PBE predicts that orthorhombic ZrPbSi2O8 (space group No. 47) (at 7.5 GPa) has an average volume per atom of 10.7 Å³ per atom. PBE predicts that fluorite MgF2 has a formation energy of -3.39 eV per atom. Measurements on MgF2 (P42/mnm) find a formation enthalpy of -263.5 kcal/mol (single crystal, 298 K). revPBE+D3(BJ)-ATM gives h-ScN (-1% uniaxial strain along [0001]) a lowest q = 0 optical phonon frequency ν_opt (minus sign if imaginary) of 280.3 cm^-1. EAM (force field) gives tetragonal Fe2CoPd5 (space group No. 123) a lowest q = 0 optical phonon frequency ν_opt (minus sign if imaginary) of 82.17 cm^-1. PET-OMat-S (machine-learned potential) gives cubic Cs2SeBr6 (space group No. 225) (+0.5% biaxial strain in the (001) plane) an average volume per atom of 38.9 Å³ per atom. r²SCAN gives orthorhombic In2SnO5 (space group No. 62) a calculated band gap E_g of 1.55 eV. PBEsol predicts that a nanosheet of Pb2SSe (+2% uniaxial strain along a shortest lattice vector) has an E(ε) − E(0) of 1.998 meV atom⁻¹ and a 2D uniaxial stress σ (positive in tension) of 0.716 N/m. LDA gives rhombohedral Sm2YCdZn4 (space group No. 166) (-1% uniaxial strain along [0001]) an a-axis lattice constant of 4.864 Å, a lattice constant c of 23.77 Å, a calculated density of 7.810 g cm⁻³, a nearest-neighbor distance averaged over all atoms of 2.925 Å, a min. Y–1NN distance of 2.980 Å and a longest Y bond length in the first coordination shell of 2.995 Å. PBEsol predicts that HfZr5N6 (space group C2/m) (+2% biaxial strain in the (100) plane) has an a-axis lattice constant of 17.04 Å, a cell parameter along the b axis of 3.174 Å, a lattice constant c of 5.671 Å, a calculated density of 8.256 g cm⁻³, a nearest-neighbor distance averaged over all atoms of 2.266 Å and a min. Zr–1NN distance of 2.271 Å. MACE-MPA-0 (machine-learned potential) predicts that monoclinic ZrTiH4 (space group No. 12) (remark: doubtful) has a bulk modulus K of 143 GPa. MACE-MPA-0 (machine-learned potential) predicts that orthorhombic CaCuOSe (space group No. 63) (remark: doubtful: it relaxed to a cell whose proportions differ from the given one's by over 8%) has a lowest q = 0 optical phonon frequency ν_opt (minus sign if imaginary) of -56.43 cm^-1. LDA gives cubic BN (space group No. 216) (at 3 GPa) a calculated smallest direct gap of 8.750 eV. In the lab, BN (hexagonal (h-BN), P63/mmc) shows a smallest direct gap of 6.45 eV (film, doped, 300 K, photocurrent excitation spectroscopy).